At the mTASK level, ZrAg$_2$KCsS$_4$ (space group P2) (under biaxial strain of -1.2% in the (010) plane) shows a theoretical smallest direct gap of 3.464 eV.
At the DFT-r2SCAN level, Al$_4$ZnTi$_5$ (space group P4/mmm) shows a cell parameter a of 2.805 Å, a lattice parameter c of 20.18 Å, a crystallographic density D$_x$ of 4.316 g/cm^3 and an average distance from each atom to its closest neighbor of 2.798 Å.
At the WC level, dimanganese antimonide (space group P4/nmm) (remark: not the ground state) shows a net magnetic moment μ of 1.6 μB/atom. Experimentally, it has a saturation moment per atom of 0.624 μB (Cu2Sb (C38) type, extrapolated to 0 K, magnetization).
According to DFT-PBEsol, cubic dicalcium germanide (under biaxial strain of +0.75% in the (001) plane) has an E(ε) − E(0) of 0.952 meV per atom and a mean biaxial stress (tension positive) of 0.684 GPa.
At the BLYP level, InAu$_4$Y (space group Cmmm) shows a density of states N(E) averaged over approximately E$_F$ ± 0.2 eV of 0.348 states/eV per atom.
According to DFT-PBEsol, Zn$_3$NiIr$_2$Ti$_3$ (space group P-62m) has a lowest ω$_{opt}$(Γ) (< 0 if imaginary) of 87.25 cm-1, an e-ph resistivity at 300 K (I ∥ ab) of 128.5 micro-ohm cm, a phonon resistivity ρ$_{ph}$ parallel to c at T = 300 K of 95.68 micro-ohm cm, a λ$_{ep}$ of 0.723 and an electron MFP at 300 K of 2.132 nm.
At the DFT (LDA) level, ZrGe2N4 (space group R3m) shows an average volume per atom of 11 A^3/atom.
According to DFT-HSE06, CsRbK2ZnSb2 (space group R3m, rhombohedral) (on the lattice of CsRbK2ZnAs2) (remark: without LO-TO splitting) has a highest optical phonon frequency at Γ of 317 cm-1.
According to DFT-r2SCAN, wurtzite-derived Mg$_2$PN$_3$ (under biaxial strain of +2% in the (100) plane) has a cell parameter a of 9.592 Å, a cell parameter along the b axis of 5.758 Å, a lattice parameter c of 4.785 Å, a crystallographic density D$_x$ of 3.056 g/cm^3, an average distance from each atom to its closest neighbor of 1.781 Å and a minimum distance from N to its nearest neighbors of 1.618 Å. When Mg2PN3 (Cmc21) is measured, a = 9.705 Å (powder X-ray diffraction, on the paper's own axes).
At the TASK level, ZnCdSi$_2$As$_4$ (space group I-4) (remark: doubtful) shows a m$_e$* of 0.13 m_0.
At the r2SCAN+rVV10 level, hafnium disulphide (space group C2/m) shows an average volume per atom of 23 A^3/atom.
At the DFT-PBEsol level, Zn$_3$CaS$_2$Se$_2$ (space group Amm2) shows a m$_e$* of 0.15 m_0.
At the PET-OMat-S (machine-learned potential) level, Mo$_5$FeGe$_2$ (space group P-4m2) shows an arithmetic mean of the Voigt and Reuss shear moduli of 92.12 GPa, an aggregate Young's modulus Y (VRH) of 242.5 GPa, a frequency of the highest optical mode at Γ in the computed cell of 282.3 cm-1, a mixing energy relative to Fe$_3$Ge and Mo$_3$Ge in the Pm-3n structure of 88.85 meV per atom, an isotropic Poisson ratio (VRH) of 0.316 and a longitudinal wave velocity of the polycrystalline aggregate of 5.957 km s⁻¹.
At the DFT-PBEsol level, Nb2Co2GaSb (space group I-42d) shows an average volume per atom of 16 A^3/atom.
At the DFT-r2SCAN level, GaFeGe (space group P4/nmm) shows a cell parameter a of 3.957 Å, a lattice parameter c of 5.416 Å, a crystallographic density D$_x$ of 7.760 g/cm^3, an average distance from each atom to its closest neighbor of 2.447 Å and an avg. distance from Ga to its 10 NNs of 2.658 Å.
According to MS-PBEl, Al$_2$VTi$_2$ (space group Amm2) has a density of states N(E) averaged over approximately E$_F$ ± 0.2 eV of 0.825 states/eV per atom.
At the DFT-HSE06 level, YCuOSe (space group P4/nmm) shows an average volume per atom of 16 A^3/atom.
According to PET-OMat-S (machine-learned potential), CdPb$_4$Se$_2$Te$_3$ (space group R3m) has a ΔH$_f$ of -0.4 eV atom⁻¹.
At the DFT-r2SCAN level, Bi$_4$GaIn$_3$ (space group I-42m) (remark: doubtful: two programs disagree under PBEsol; metallic, and in good metals electrons carry most of the heat; the lattice part leaves out scattering by electrons, so may be too high) shows an orientation-averaged phonon thermal conductivity at 300 K of 6.585 W m⁻¹ K⁻¹, a lattice thermal conductivity perpendicular to the c axis at 300 K of 6.883 W m⁻¹ K⁻¹, a phonon thermal conductivity along the c-axis at 300 K of 5.990 W m⁻¹ K⁻¹ and an orientation-averaged phonon thermal conductivity at 300 K for isotopically pure material of 6.590 W m⁻¹ K⁻¹.
At the LDA (VWN) level, TaSi (space group Pnma) shows a density of states N(E) averaged over approximately E$_F$ ± 0.2 eV of 0.537 states/eV per atom.
At the DFT-r2SCAN level, wurtzite aluminium arsenide (space group P6$_3$mc) shows a theoretical smallest direct gap of 2.291 eV. In experiments on AlAs (F-43m), the smallest direct gap is 3.1 eV.
At the DFT-r2SCAN level, Al4N3P (space group P-43m) (+0.75% biaxial strain in the (001) plane) shows an average volume per atom of 13 A^3/atom.
According to SOGGA, K2NiF4-type ZrBa$_2$O$_4$ (under 3 GPa pressure) (remark: without LO-TO splitting) has a highest optical phonon frequency at Γ of 555 cm-1.
According to SOGGA, L12-ordered CoNi$_3$ (under biaxial strain of +0.8% in the (001) plane) has a density of states N(E) averaged over approximately E$_F$ ± 0.2 eV of 1.520 states/eV per atom, an avg. Fermi velocity v$_F$ of 2.191 10⁵ m/s, a DOS spin polarization near E$_F$ of -79.14 %, a maximum local spin moment of 1.679 Bohr magnetons, an E(ε) − E(0) of 1.252 meV per atom and a mean biaxial stress (tension positive) of 2.374 GPa. As measured, unstrained CoNi3 (alloy, Fm-3m) has an ordered moment of 1.9 μB (for Co, neutron diffuse scattering).
At the DFT (LDA) level, Zn$_2$BeS$_3$ (space group Imm2) (remark: doubtful) shows a m$_e$* of 0.42 m_0.
According to PET-OMat-S (machine-learned potential), MoTaN$_2$ (space group P-6) (remark: without LO-TO splitting) has a highest optical phonon frequency at Γ of 667 cm-1.
At the SevenNet-0 (machine-learned potential) level, MnNi7 (space group Fm-3m) shows a ΔH$_f$ of 0.0 eV atom⁻¹.
According to r2SCAN+D3(BJ), Ti$_2$ZrSe$_6$ (space group P-3m1) (ε_[1-100] = -2.4%, uniaxial) has an average volume per atom of 23 A^3/atom.
According to MACE-MPA-0 (machine-learned potential), Al$_2$MgSe$_4$ (space group Cccm) has an average volume per atom of 24 A^3/atom.
At the LDA+U level, Hg2Zn2SSe3 (space group R3m) shows an average volume per atom of 24 A^3/atom.
At the DFT-PBEsol level, Ni$_2$CaSi (space group Pmmn) shows a density of states N(E) averaged over approximately E$_F$ ± 0.2 eV of 0.449 states/eV per atom, an arithmetic mean of the Voigt and Reuss shear moduli of 35.44 GPa, an aggregate Young's modulus Y (VRH) of 92.57 GPa, an isotropic Poisson ratio (VRH) of 0.306, a longitudinal wave velocity of the polycrystalline aggregate of 5.216 km s⁻¹ and a polycrystalline transverse sound velocity of 2.757 km s⁻¹.
At the rev-vdW-DF2 level, Bi$_2$Se$_2$Te (space group R3m) shows a theoretical smallest direct gap of 0.234 eV. As measured, Bi2Se2Te (alloy, R-3m) has a band gap of 0.25 eV (ARPES at 10-80 K).